Formula  Space group  Case  Theory  Remark  Result  observed
PrTeI  Pmmn  interstitial Al  r2SCAN+rVV10, against HSE06's band edges  4f levels left out  donor ionization energy 0.08 eV; depth of the defect's deepest level from the nearer band edge 1.03 eV  -
CsAgSn3  #107  -  r2SCAN  -  mean atomic volume 30.8 A^3/atom  -
TiCu3(011) slab  #59  -  r2SCAN  -  electron work function 4.74 eV  -
Ba3PtO4  #139  -  r2SCAN+rVV10  -  shear modulus G 36 GPa; Young's modulus 97 GPa  -
GdTiO3  Pnma  -  r2SCAN+rVV10  -  heat of formation -3.56 eV per atom  -
Na2BaTa2O7  #139  -  r2SCAN+rVV10  -  heat of formation -2.99 eV per atom  -
ordered Cd0.75Zn0.25Te  #215  -  HSE06+D3  -  magnetic moment per atom 0.00 μB/atom  -
BaZn(CO3)2  #148  -  r2SCAN+rVV10  -  shear modulus G 27 GPa; Young's modulus 74 GPa  -
olivine lithium nickel phosphate  -  -  HSE06  -  calculated E_g 5.57 eV  optical gap 5.1 eV (powder, main absorption edge in diffuse reflectance)
tricalcium silicate  #186  -  HSE06  -  calculated smallest valence-to-conduction band separation at the same k-point 4.38 eV  -
aluminum monoselenide  #160  -  HSE06+D3  -  calculated smallest valence-to-conduction band separation at the same k-point 3.06 eV; calculated band-gap energy (incl. SOC) 1.68 eV; crystal density 3.68 g/cc; decomposition energy (negative if stable) 40 meV/atom  -
Zn2GeSe4  #121  neutral Se monovacancy (V_Se)  HSE06  -  change in total supercell magnetisation on introducing a vacancy 0.00 μB  -
Ba3VO5  #140  -  r2SCAN+U+rVV10  -  crystal density 5.84 g/cc; decomposition energy (negative if stable) -14 meV/atom  -
hexagonal ZrO  P-62m  -  r2SCAN  -  shear modulus G 127 GPa; Young's modulus 316 GPa  -
Li16Tl15Zn16PtS32  P1  -  r2SCANh  -  heat of formation -0.94 eV per atom  -
Ti3NbAl2(01-11) slab  #164  -  r2SCAN  -  surface energy 2.31 J m⁻²  -
cubic strontium magnesium tungstate  -  -  HSE06  -  calculated smallest valence-to-conduction band separation at the same k-point 4.40 eV; calculated band-gap energy (incl. SOC) 4.31 eV  Sr2MgWO6 (I4/m): optical gap 3.6 eV (at room temperature, from the onset of optical absorption); Sr2MgWO6 (phase not stated): optical gap 3.6 eV (absorption onset, approximate)
2H-YCuO2  #194  -  r2SCAN+U+rVV10  -  heat of formation -2.66 eV per atom  -
CuMg2V2O8  #14  -  r2SCAN+U+rVV10  the magnetic order is undecided  magnetic moment per atom 0.08 μB/atom  -
Ba2Hf7O16  #148  -  G0W0 from r2SCAN (with r2SCAN's spin-orbit coupling added)  -  calculated lowest direct G₀W₀ quasiparticle gap including SOC 6.37 eV; calculated direct QP gap minus fundamental QP gap (G_0W_0, SOC included) 0.26 eV  -
AlB2-type HfB2  P6/mmm  no spin  r2SCAN+rVV10  -  heat of formation -1.09 eV per atom  HfB2 (P6/mmm): formation enthalpy -329 kJ/mol, or -1.14 eV/atom (298 K)
Ag2BeSnTe4  #121  -  r2SCAN+rVV10  -  shear modulus G 16 GPa; Young's modulus 44 GPa  -
YRu3Si2  P6/mmm  (21-31) surface  PBEsol  -  electron work function 4.52 eV  -
Al16Ti7TcO40  #42  -  HSE06  -  calculated E_g 3.02 eV  -
CeMn2Ge4O12  #125  interstitial Cl atom (Cl_i)  r2SCAN+U  -  Cl binding energy (one added atom) -1.80 eV; ΔV_rel(Cl_i) 4.0 Å3; change in the cell's net magnetic moment due to a single chlorine interstitial 1 μB  -
Co14Ni(110) slab  #136  -  r2SCAN  -  surface energy 2.44 J m⁻²  -
PdPt6Sb(311) slab  #225  -  r2SCAN  -  surface energy 1.55 J m⁻²  -
Cr2P3  C2/m  no spin  r2SCAN  -  heat of formation -0.35 eV per atom  -
Sr7W4O19(100) slab  #12  -  band alignment in G0W0 (on r2SCAN's bands)  about 1.5 eV less on a face of like energy; the crystal distorts in a learned potential  G0W0 ionization potential of the most stable surface 7.27 eV; depth of the G0W0 quasiparticle conduction band edge below the vacuum level 2.55 eV  -
Hf4TaN4(310) slab  #87  -  LDA  -  electron work function 3.07 eV  -
Cd7ZnTe8  F-43m  interstitial C  r2SCAN+rVV10  with the framework broken  C binding energy (one added atom) -5.01 eV  -
TcAl6  #63  -  r2SCAN  -  current spin polarization (I_maj − I_min)/(I_maj + I_min) 0.00 %; lowest plasma frequency ω_p along any direction 2.49 eV; maximum directional plasma frequency ω_p,max 3.72 eV; ρλ figure of merit 27.5 10⁻¹⁶ Ω m²; resistivity × electron MFP, best axis 22.4 10⁻¹⁶ Ω m²; ρλ along the worst axis 46.7 10⁻¹⁶ Ω m²  -